DFT results

Al2NV3 (P4132), +2% biaxial strain in the (001) plane by PBEsol → calculated bandgap 0.00 eV
AsO4P (Pnma), -3% biaxial strain in the (100) plane by LDA → V/N 11.3 Å³/atom [experiment: unstrained AsO4P (Pnma): volume = 12.71 Å³/atom (diffraction)]
ordered In0.25Ga0.25Al0.5N (P3m1) by HSE03 → calculated minimum direct band gap 2.057 eV
Br2IRb (P4/mmm) by PET-MAD-S 1.6 (machine-learned potential) → heat of formation -0.99 eV/atom
CuMnVO4 (Cmcm) by r2SCAN → largest atomic spin magnetic moment 4.490 μB
MoNb (Cmmm) by WC → electronic DOS in a window of about ±0.2 eV centered on the Fermi energy 0.604 states/eV per atom, ⟨vF⟩ 7.926 10⁵ m/s
wurtzite AlAs (P63mc), +1.2% biaxial strain in the (10-10) plane by r2SCAN → strain energy Es 3.214 meV atom⁻¹, mean in-plane normal stress in the tension-positive convention 1.858 GPa
C2SiTi (P3m1), at 6 GPa by LDA (remark: doubtful) → harmonic mean of the directional hole effective masses 1.458 m_0
MoNbSSe3 (P3m1) by PBE+D3(BJ) → V/N 19.8 Å³/atom
spinel GeMg2O4 by AM05 → CBM effective mass 0.32 m_0
B1 InN by r2SCAN → bulk elastic modulus 189 GPa [experiment: bulk modulus = 170 GPa]
ordered GaTe0.125Se0.875 (P3m1), +1% uniaxial strain along [11-20] by HSE06@PBE → calculated bandgap 1.13 eV
Sb (I41/amd) by LDA → electronic DOS in a window of about ±0.2 eV centered on the Fermi energy 0.514 states/eV per atom, ⟨vF⟩ 14.32 10⁵ m/s
ordered Cd0.75Zn0.25S0.5Se0.5 (Pm), +2.4% biaxial strain in the (001) plane by PBE → harmonic mean of the directional hole effective masses 0.280 m_0
HfS4Sn, 2D sheet, on the lattice of TiSnS4 by PBE → average nearest-neighbour interatomic distance 2.539 Å, thickness t measured between outermost atomic centres 3.005 Å, average Hf-site bond length (6 nearest neighbors) 2.549 Å
MnAs2O6 (P-31m), -0.8% uniaxial strain along [11-20] by PBE → V/N 10.8 Å³/atom
AsIn6Sb5 (P3m1) by SevenNet-0 (machine-learned potential) → stiffness matrix element C44 11.70 GPa, Poisson's ratio from the Hill-averaged bulk and shear moduli 0.349, calculated Vickers hardness (empirical relation) 1.923 GPa, longitudinal acoustic velocity (polycrystalline average) 3.200 km s⁻¹, transverse acoustic velocity vT in polycrystalline form 1.540 km s⁻¹, Debye temperature from elastic wave velocities 157.0 K
ordered W0.25Mo0.75Se2 (Pmm2), -0.75% biaxial strain in the (010) plane by rev-vdW-DF2 → harmonic mean of the directional hole effective masses 1.038 m_0, strain energy Es 1.691 meV atom⁻¹, mean in-plane normal stress in the tension-positive convention -1.663 GPa
N6NbTa5 (Cm), -3% uniaxial strain along [010] by PBE → strain energy Es 19.80 meV atom⁻¹, axial stress under uniaxial loading (tensile positive) -18.52 GPa
CrNaSSe (R3m) by revPBE → harmonic mean of the directional hole effective masses 2.643 m_0, largest atomic spin magnetic moment 2.809 μB
AlCuI4, 2D sheet, -0.5% biaxial strain in its plane by PW91 → calculated minimum direct band gap 0.785 eV
GeN2Zn (P3m1) by PBE+D3(BJ) (remark: doubtful: it includes the strain energy of another functional's geometry) → energy relative to the Pna21 phase 196.4 meV atom⁻¹
AgCo2Ir (P3m1) by PET-OMat-S (machine-learned potential) → bulk elastic modulus 177 GPa
HgPbSe2 (P3m1) by LAK → CBM effective mass 0.17 m_0
wurtzite SiGe (P63mc) by GFN1-xTB (tight binding) → stiffness matrix element C44 29.89 GPa, Poisson's ratio from the Hill-averaged bulk and shear moduli 0.284, calculated Vickers hardness (empirical relation) 5.757 GPa, longitudinal acoustic velocity (polycrystalline average) 5.918 km s⁻¹, transverse acoustic velocity vT in polycrystalline form 3.249 km s⁻¹, Debye temperature from elastic wave velocities 378.4 K
N2NbZr (P4/mmm), -1% uniaxial strain along [110] by PBE → electronic DOS in a window of about ±0.2 eV centered on the Fermi energy 0.449 states/eV per atom, strain energy Es 1.930 meV atom⁻¹, axial stress under uniaxial loading (tensile positive) -5.754 GPa
AgCl6Cs2Sb (P4/mmm), P4/mmm order with 33% unlike pairs by LAK (remark: doubtful: it includes the strain energy of another functional's geometry) → energy per atom referenced to the Fm-3m atomic arrangement 58.23 meV atom⁻¹
CaCo2O4 (Cmcm) by LDA → V/N 9.0 Å³/atom
ordered CdS0.6Se0.4 (R3m), +1.5% uniaxial strain along [0001], other dimensions held by PBE+D4 → harmonic mean of the directional hole effective masses 0.264 m_0, strain energy Es 1.603 meV atom⁻¹, axial stress under uniaxial loading (tensile positive) 1.281 GPa
HfTiC2 (R-3m) by r2SCAN → electronic DOS in a window of about ±0.2 eV centered on the Fermi energy 0.126 states/eV per atom
Cl6K2W (Fm-3m), -1% biaxial strain in the (001) plane by SevenNet-0 (machine-learned potential) → V/N 28.1 Å³/atom
CHf3N2 (P-3m1), +2% uniaxial strain along [0001] by PET-OMat-S (machine-learned potential) → V/N 12.1 Å³/atom